Calculated properties

* KCsLiVTe4 (space group I-4): GGA-PBEsol (remark: without LO-TO splitting) highest Γ-point phonon frequency 320 cm⁻¹
* Ba2NF (space group R-3m), +1.6% biaxial strain in the (0001) plane: GGA-PBEsol (remark: doubtful) one-third of the trace of the high-frequency dielectric tensor 5.389, orientationally averaged refractive index in the long-wavelength limit 2.321
* SrCa2SSe2 (space group Immm), -2.4% biaxial strain in the (001) plane: r²SCAN lowest optical phonon frequency at Γ (imaginary shown as negative) 113.7 cm⁻¹, one-third of the trace of the high-frequency dielectric tensor 4.886, orientationally averaged refractive index in the long-wavelength limit 2.210
* ordered CaS0.25Se0.5Te0.25 (space group P-4m2, #115): r²SCAN calculated direct band gap 3.363 eV
* MgZrPdAg (space group F-43m, #216): r²SCAN+SOC density of states within about 0.2 eV of the Fermi energy 0.731 states/eV per atom, avg. Fermi velocity vF 4.218 10⁵ m/s
* PdV (space group Pm-3m, #221): vdW-DF2 (remark: without LO-TO splitting) highest Γ-point phonon frequency 142 cm⁻¹
* ordered Hf0.5Ti1.5GeC3 (space group P3m1, #156): GGA-PBEsol elastic stiffness constant C13 106.9 GPa, elastic stiffness constant C33 277.7 GPa, elastic stiffness constant C44 29.37 GPa, polycrystalline Poisson's ratio ν (Hill average) 0.353, speed of sound (longitudinal, polycrystalline) 6.465 km s⁻¹, transverse wave speed cT in a polycrystalline solid 3.084 km s⁻¹
* S (space group C2221): HSE06+D3 average volume per atom 28 Å³/atom; vs experimental value: S (Fddd): volume 26.15 Å³/atom (293 K, diffraction)
* Ga4PBi3 (space group R3m, #160): HSE calculated band-gap energy 0.0 eV
* SrMg2H6 (space group P-31m, #162), (11-20) plane strained biaxially by -1.5%: DFT-LDA total energy per atom referenced to zero strain 1.119 meV per atom, mean biaxial stress (tension positive) -0.987 GPa
* TaP (space group I4_1md, #109): DFT-LDA formation energy per atom -1.1 eV per atom
* rock-salt CdS (space group Fm-3m), +1% uniaxial strain along [111], other dimensions held: GGA-PBEsol total energy per atom referenced to zero strain 0.756 meV per atom, σ_uniaxial (tensile > 0) 1.276 GPa
* V4Cr (space group R-3m): HSE density of states within about 0.2 eV of the Fermi energy 0.915 states/eV per atom
* ZnAu (space group P-3m1, #164), superlattice with 3/3 periodicity: PET-OMat-S (machine-learned potential) average volume per atom 17 Å³/atom; vs experimental value: ZnAu (Pm-3m): volume 15.48 Å³/atom (diffraction)
* Ir5Pt3 (space group P4/mmm, #123), at 7.5 GPa: GGA-PBEsol density of states within about 0.2 eV of the Fermi energy 1.210 states/eV per atom
* MgHfN2 (space group I4_1/amd, #141), +2.4% axial strain in the [100] direction: PBEsol on HSE06 bands+SOC directionally averaged electron mobility at room temperature 361.5 cm2/V·s, electron mobility parallel to the applied stress at room temperature 429.5 cm2/V·s, mean transverse electron mobility (⊥ to the loading axis, 300 K) 327.5 cm2/V·s
* Au2CdSiSe3Te (space group Cm): TASK electron band mass 0.14 m0
* KGaSiSeS3 (space group P1, #1): SevenNet-l3i5 (machine-learned potential) lowest optical phonon frequency at Γ (imaginary shown as negative) 47.78 cm⁻¹
* NbRh7 (space group Fm-3m, #225): HSE (remark: without LO-TO splitting) highest Γ-point phonon frequency 255 cm⁻¹
* A15 V3Al: GGA-PBEsol cell length a 4.752 angstrom, density 5.565 g/cc, average nearest-neighbor distance 2.446 angstrom; vs experimental value: a = 4.85 Å (A15)
* ordered Ba0.5Ca0.5AuAg (space group P-3m1, #164), at 2 GPa: MS-B86bl density of states within about 0.2 eV of the Fermi energy 0.301 states/eV per atom
* C40 VSi2, (11-20) plane strained biaxially by +2%: r²SCAN (remark: without LO-TO splitting) highest Γ-point phonon frequency 398 cm⁻¹
* BaAgO4 (space group P-1, #2): HSE calculated band-gap energy 2.2 eV
* hcp Ru, +1.5% axial strain in the [0001] direction: r²SCAN average volume per atom 14 Å³/atom; vs experimental value: unstrained Ru (P63/mmc): volume 13.57 Å³/atom (diffraction)